First-principles data

Task: estimate the DFT-PBEsol result for CuNi in R-3m (on the lattice of PdNi).
Answer: mean nearest-neighbor separation 2.587 Å and mean distance between the copper site and the 12 closest atoms 2.620 Å

Q: What does DFT-PBEsol give for InGaAlSb3 in P3m1 (remark: doubtful)?
A: The C44 is 22.57 GPa, the Poisson's ratio (Hill) is 0.295, the empirically estimated Vickers hardness is 3.476 GPa, the polycrystalline longitudinal sound velocity is 3.913 km s⁻¹, the shear sound speed (polycrystalline) is 2.108 km s⁻¹ and the Θ_D (elastic) is 223.5 K.

Task: estimate the DFT-PBE result for Sn3GeO8 in Pmmm (+2.25% shear strain between [001] and [010]).
Answer: effective mass of electrons 0.16 m0

Task: estimate the DFT-PBE result for ordered Sr0.5Ca0.5HfO3 in P4/mmm (under an applied pressure of 3 GPa).
Answer: lattice parameter a 5.818 Å, c-axis length 4.114 Å, D_calc 6.923 g/cc and mean nearest-neighbor separation 2.227 Å

Task: estimate the DFT-PBE result for LaFeS3 in R3m (at 4.5 GPa).
Answer: V/N 18.3 Å³/atom

Task: estimate the HSE06@PBE result for ZrSi2O6 in C222 ((100) plane strained biaxially by -4.5%, remaining dimensions unchanged).
Answer: calculated minimum direct energy gap 6.931 eV

Q: What does DFT (LDA) give for cubic PZO in Pm-3m?
A: The V/N is 13.9 Å³/atom.
When PbZrO3 (Pbam) is measured, the volume is 14.27 Å³/atom (100 K, diffraction).

Task: estimate the DFT (LDA) result for PbSnI4 in R-3m (remark: without LO-TO splitting).
Answer: highest-frequency Γ mode without LO–TO splitting 153 cm^-1